* PtS in P42/m, -3% uniaxial strain along [110]: PET-MAD-S 1.6 (machine-learned potential) volume 17 Å³ per atom [measured: unstrained PtS (P42/mmc): volume = 18.36 Å³/atom (diffraction)]
* RuCo₂GeSi₂ in P4mm, no. 99: GGA-PBEsol lowest optical phonon at the zone centre (negative if imaginary) 98.56 cm⁻¹